Crystal  Symmetry  Theory  Result  experiment
vysotskite (PdS)  P42/m  DFT (r2SCAN)  binding energy per atom relative to free atoms 3.98 eV atom⁻¹  cohesive energy = 724 kJ/mol, or 3.75 eV per atom (heats of formation)
strontianite (SrCO₃)  Pnma  vdW-DF-cx  incompressibility 63 GPa  bulk modulus = 62 GPa (powder, high-pressure X-ray diffraction)